We ran GGA-PBEsol on trigonal B6Sb5P (No. 157) and found that its volume per atom is 16.6 Å³/atom.

When BaSrZnTeO6 (Cm) is calculated with SevenNet-0 (machine-learned potential), the volume per atom is 13.6 Å³/atom.

When hexagonal copper(III) fluoride (No. 182) (-1% (10-10) biaxial strain) is calculated with HSE06 hybrid DFT, the volume per atom is 11.0 Å³/atom.

We ran rVV10 on orthorhombic DySBr (No. 59) and found that its volume per atom is 29.2 Å³/atom.

We ran DFT-LDA on cubic ScCu4Cd (No. 216) (+1.2% (110) biaxial strain) and found that its volume per atom is 13.6 Å³/atom.

When monoclinic K2H2S (No. 15) is calculated with GGA-PBEsol, the volume per atom is 19.6 Å³/atom.

We ran MACE-MPA-0 (machine-learned potential) on orthorhombic SiCN2 (No. 31) (+3% (001) biaxial strain) and found that its volume per atom is 9.8 Å³/atom.

We ran SevenNet-l3i5 (machine-learned potential) on ZrPd2O6 (P-31m) (-0.5% uniaxial strain along [1-100]) and found that its volume per atom is 11.8 Å³/atom.

We ran GGA-PBEsol on trigonal NaLiTiF6 (No. 149) and found that its volume per atom is 11.6 Å³/atom.

We ran HSE06 hybrid DFT on triclinic Cs3CuF6 (No. 2) (pressurized to 4 GPa) and found that its volume per atom is 19.0 Å³/atom.

We ran SCAN+rVV10 on orthorhombic MoW3 (No. 71) and found that its volume per atom is 15.6 Å³/atom.

In the lab, BiTaO4 (Pnna) shows a volume of 13.72 Å³/atom (diffraction). When orthorhombic bismuth tantalate (No. 30) is calculated with GGA-PBEsol, the volume per atom is 13.6 Å³/atom.

We ran rVV10 on cubic hydrogen (No. 205) (pressurized to 2 GPa) (remark: doubtful: two programs disagree under rVV10) and found that its volume per atom is 7.0 Å³/atom.

We ran SevenNet-0 (machine-learned potential) on tetragonal Ag2CdVTe4 (No. 121) (under uniaxial strain of -1.5% in the [001] direction) and found that its volume per atom is 32.6 Å³/atom.

As measured, unstrained RuO2 (P42/mnm) has a volume of 10.46 Å³/atom (diffraction). When RuO2 (P42/mnm) (+2% biaxial strain in the (110) plane) is calculated with r2SCAN+SOC, the volume per atom is 10.7 Å³/atom.

When NbVPt2 (P4/mmm) is calculated with GGA-PBEsol, the volume per atom is 14.8 Å³/atom.